Calculated properties

Calculations on Sc$_2$Pb (space group P6$_3$/mmc) with HSE (remark: without LO-TO splitting) yield a highest phonon wavenumber at q = 0 (without LO–TO splitting) of 222 cm⁻¹. Calculations on CH2N4 (space group P1) with r²SCAN+D3(BJ) (remark: without LO-TO splitting) yield a highest phonon wavenumber at q = 0 (without LO–TO splitting) of 3286 cm⁻¹. With GGA-PBEsol, we obtain for CrCuTe$_4$ (space group P2/m) ((100) plane strained biaxially by +3%) (remark: without LO-TO splitting) a highest phonon wavenumber at q = 0 (without LO–TO splitting) of 238 cm⁻¹. Calculations on SiSTe (space group R$\bar{3}$m) ((0001) plane strained biaxially by -1.5%) with r²SCAN+D3(BJ) (remark: without LO-TO splitting) yield a highest phonon wavenumber at q = 0 (without LO–TO splitting) of 441 cm⁻¹. With GGA-PBEsol, we obtain for Mo$_2$C (space group P$\bar{3}$m1) (remark: without LO-TO splitting) a highest phonon wavenumber at q = 0 (without LO–TO splitting) of 624 cm⁻¹. Calculations on Cu$_2$In$_2$Sn (space group P$\bar{3}$m1) with GGA-PBEsol (remark: without LO-TO splitting) yield a highest phonon wavenumber at q = 0 (without LO–TO splitting) of 148 cm⁻¹. Calculations on alpha-quartz GeO$_2$ (space group P3$_1$21) (biaxially strained by +3% in the (0001) plane, cell otherwise fixed) with GGA-PBEsol (remark: without LO-TO splitting) yield a highest phonon wavenumber at q = 0 (without LO–TO splitting) of 908 cm⁻¹. As measured, unstrained GeO2 (P3121) has a highest zone-centre phonon of 960 cm⁻¹ (Raman). Calculations on Cd3HgSTe3 (space group Pm) (at 6 GPa) with r²SCAN (remark: without LO-TO splitting) yield a highest phonon wavenumber at q = 0 (without LO–TO splitting) of 288 cm⁻¹. With r²SCAN, we obtain for Cd2Si2Bi3Sb (space group C2) (remark: without LO-TO splitting) a highest phonon wavenumber at q = 0 (without LO–TO splitting) of 307 cm⁻¹. With GGA-PBEsol, we obtain for CaLaAuZn (space group F-43m) (remark: without LO-TO splitting) a highest phonon wavenumber at q = 0 (without LO–TO splitting) of 173 cm⁻¹. Calculations on AuNTi<sub>3</sub> (space group Pm-3m) (+2% biaxial strain in the (001) plane) with GGA-PBEsol (remark: without LO-TO splitting) yield a highest phonon wavenumber at q = 0 (without LO–TO splitting) of 696 cm⁻¹. With r²SCAN+D3(BJ), we obtain for SnS$_2$ (space group R$\bar{3}$m) ((0001) plane strained biaxially by +1.6%) (remark: without LO-TO splitting) a highest phonon wavenumber at q = 0 (without LO–TO splitting) of 351 cm⁻¹. Experimentally, unstrained SnS2 (P-3m1) has a highest zone-centre phonon of 339 cm⁻¹ (single crystal, room-temperature far-infrared reflectivity). With PET-MAD-S 1.6 (machine-learned potential), we obtain for HfZrTa2Si2 (space group Cm) (remark: without LO-TO splitting) a highest phonon wavenumber at q = 0 (without LO–TO splitting) of 378 cm⁻¹. Calculations on ScCoAl$_5$ (space group P4/mmm) with MACE-MPA-0 (machine-learned potential) (remark: without LO-TO splitting) yield a highest phonon wavenumber at q = 0 (without LO–TO splitting) of 356 cm⁻¹. Calculations on Ti$_4$Pd (space group I4/mmm) with EAM (force field) (remark: doubtful: it relaxed to a cell whose proportions differ from the given one's by over 8%; without LO-TO splitting) yield a highest phonon wavenumber at q = 0 (without LO–TO splitting) of 263 cm⁻¹. With HSE06+D3, we obtain for BiSCl (space group P3m1) (keeping the BiSBr lattice) (remark: without LO-TO splitting) a highest phonon wavenumber at q = 0 (without LO–TO splitting) of 262 cm⁻¹. Calculations on LiBaSF (space group P4/nmm) with PET-MAD-S 1.6 (machine-learned potential) (remark: without LO-TO splitting) yield a highest phonon wavenumber at q = 0 (without LO–TO splitting) of 444 cm⁻¹. Calculations on ZrSe$_3$ (space group P2$_1$/m) (+2% [010] uniaxial strain, lateral dimensions fixed) with HSE06+D3(BJ) (remark: without LO-TO splitting) yield a highest phonon wavenumber at q = 0 (without LO–TO splitting) of 311 cm⁻¹. In experiments on unstrained ZrSe3 (monoclinic quasi-1D ZrSe3, P21/m), the highest zone-centre phonon is 302 cm⁻¹ (300 K, Raman scattering). Calculations on ordered GaSb$_{0.75}$As$_{0.25}$ (space group R3m) with r²SCAN (remark: without LO-TO splitting) yield a highest phonon wavenumber at q = 0 (without LO–TO splitting) of 251 cm⁻¹. With GGA-PBEsol, we obtain for HfSnO$_4$ (space group C2/c) ((100) plane strained biaxially by +1.5%) (remark: without LO-TO splitting) a highest phonon wavenumber at q = 0 (without LO–TO splitting) of 692 cm⁻¹. Calculations on LaZn2Al2 (space group P4/mmm) (on the lattice of SrZn2Al2) with GGA-PBEsol (remark: without LO-TO splitting) yield a highest phonon wavenumber at q = 0 (without LO–TO splitting) of 287 cm⁻¹. Calculations on rock salt TiC (space group Fm$\bar{3}$m) (ε_[110] = +0.5%, uniaxial) with PET-OMat-S (machine-learned potential) (remark: without LO-TO splitting) yield a highest phonon wavenumber at q = 0 (without LO–TO splitting) of 468 cm⁻¹. With PET-MAD-S 1.6 (machine-learned potential), we obtain for Mg2ZnGa5 (space group Cmmm) (remark: without LO-TO splitting) a highest phonon wavenumber at q = 0 (without LO–TO splitting) of 241 cm⁻¹. Calculations on wolframite InNbO$_4$ (under 4 GPa pressure) with r²SCAN (remark: without LO-TO splitting) yield a highest phonon wavenumber at q = 0 (without LO–TO splitting) of 826 cm⁻¹. In the lab, InNbO4 (P2/c) at ambient pressure shows a highest zone-centre phonon of 817 cm⁻¹ (powder, Raman spectroscopy).